When Re$_{3}$Fe$_{3}$Pt$_{2}$ [No. 38] is calculated with LAK, the density of states within about 0.2 eV of the Fermi level is 0.792 states/eV per atom, the spin polarisation near the Fermi level is -28.78 % and the largest spin moment on one atom is 2.851 μB.
When pyrite-type PdS$_{2}$ is calculated with DFT (PBEsol) (remark: doubtful: it includes the strain energy of another functional's geometry), the formation energy is -0.32 eV per atom. In experiments on PdS2 (Pbca), the formation enthalpy is -0.281 eV/atom (298 K).
When pyrite PtP$_{2}$ is calculated with rev-vdW-DF2, the volume is 15.9 Å³ per atom. Measurements on it find a volume of 15.40 Å³/atom (diffraction).
When GdGaAl$_{2}$O$_{6}$ [No. 8] is calculated with SevenNet-0+D3(BJ) (machine-learned potential), the volume is 11.4 Å³ per atom.
When HfTiSi2O8 [Pmmm] is calculated with SevenNet-0 (machine-learned potential), the volume is 10.0 Å³ per atom.
We ran PET-OMat-S (machine-learned potential) on Rb6SbPTe8 [Amm2] and found that its lowest optical phonon at the zone centre (negative if imaginary) is 11.43 cm⁻¹.
When ZrMoP$_{2}$ [No. 44] (uniaxial strain ε = +1% along [001]) is calculated with PET-OMAD-S (machine-learned potential), the energy relative to the unstrained cell is 0.875 meV/atom and the uniaxial stress, positive in tension is 1.732 GPa.
When V2Ni [Fm-3m] (at 12 GPa) is calculated with MEAM (force field), the lowest optical phonon at the zone centre (negative if imaginary) is 242.9 cm⁻¹.